Formula  Space group  Case  Functional  Remark  Result  measured
InLa2MgN  P4/mmm, tetragonal  -  BLYP  -  theoretical bandgap energy 0.00 eV  -
RhRbTe2  P-3m1, trigonal  -  DFT-r2SCAN  -  volumetric mass density 6.200 g/cc; mean NN distance 2.939 angstrom; cell parameter a 4.118 angstrom; cell parameter along the c axis 8.090 angstrom; average nearest-neighbor distance at the 14-coordinate Rb site 3.902 angstrom  -
PtAg9  P4/mmm, tetragonal  -  DFT-PBEsol  -  heat of formation 0.00 eV atom⁻¹  -
Rb2H2Te  C2/c, monoclinic  +1.6% equibiaxial strain in (100)  PET-OMat-S (machine-learned potential)  -  volume per atom 32.6 Å3/atom  -
InSrCsCl6  P312, trigonal  -  HSE06+BSE  -  binding energy E_bind of the lowest momentum-direct exciton 2.104 eV; optical gap (lowest bright exciton) 3.592 eV; refractive index at λ = 589 nm from the Bethe–Salpeter equation 1.719  -
NbWCuAl3  R3m  -  PET-OMAD-S (machine-learned potential)  -  lowest zone-center optical phonon frequency (negative if imaginary) 93.58 cm⁻¹  -
ZnCaBaSb2  Cmc2_1, orthorhombic  -  SevenNet-0 (machine-learned potential)  -  volume per atom 32.2 Å3/atom  -
AgCo7  Fm-3m, cubic  -  DFT-PBEsol  without LO-TO splitting  highest phonon wavenumber at q = 0 (without LO–TO splitting) 310 cm⁻¹  -
V2ZrHfSi2  I4mm, tetragonal  -  DFT-r2SCAN  without LO-TO splitting  highest phonon wavenumber at q = 0 (without LO–TO splitting) 381 cm⁻¹  -
CoNi8  I4/mmm  -  DFT-PBEsol  -  total magnetic moment per atom 0.75 Bohr magnetons per atom  -
Ga2BP3  Cmc2_1, orthorhombic  -  PET-MAD-S 1.6 (machine-learned potential)  -  heat of formation -0.41 eV atom⁻¹  -
SrAl2O4  Fd-3m  -  mTASK  -  hole effective mass (harmonic mean over directions) 2.082 m_0  -
Ga2AlAsBi2  P3m1, trigonal  -  PET-MAD-S 1.6 (machine-learned potential)  -  volume per atom 29.1 Å3/atom  -
AlB2-type scandium diboride  -  -  DFT-PBEsol  -  volume per atom 9.9 Å3/atom  volume = 10.08 Å³/atom (diffraction)
Au4S4I3Br  P1, triclinic  -  PET-MAD-S 1.6+D3(BJ) (machine-learned potential)  -  polycrystalline shear wave velocity 1.342 km/s; Debye temperature Θ_D from the average sound velocity 146.6 K  -
3R-tantalum disulphide  R3m, rhombohedral  -2% equibiaxial strain in (0001)  HSE06+D3(BJ)  -  volume per atom 17.5 Å3/atom  unstrained TaS2 (Fmm2): volume = 35.06 Å³/atom (diffraction)
B2 AlPt  -  -  HSE03  -  theoretical bandgap energy 0.00 eV  AlPt (P213): band gap = 0 eV (a metal, no gap)
cadmium metaborate  Cccm, orthorhombic  +1.6% uniaxial deformation along [100]  DFT-HSE06  -  theoretical bandgap energy 4.95 eV  -
AsF4  P1, triclinic  at 6 GPa  evGW0@r2SCAN  -  theoretical bandgap energy 8.42 eV  -
HgPb4S2Se3  R3m, rhombohedral  -  optB88-vdW  doubtful  hole effective mass (harmonic mean over directions) 0.206 m_0  -
Pb4SeTe3  Cmmm, orthorhombic  -  PET-MAD-S 1.6 (machine-learned potential)  without LO-TO splitting  highest phonon wavenumber at q = 0 (without LO–TO splitting) 111 cm⁻¹  -
TlRbTeSe4  Cm, monoclinic  -  MACE-MPA-0 (machine-learned potential)  -  bulk modulus 16 GPa  -
ZnFe3C  Pm-3m, cubic  -  r2SCAN+rVV10  -  theoretical bandgap energy 0.00 eV  -
Be2Ge2P3Sb  C2, monoclinic  -  HISS+SOC  -  theoretical bandgap energy 1.30 eV  -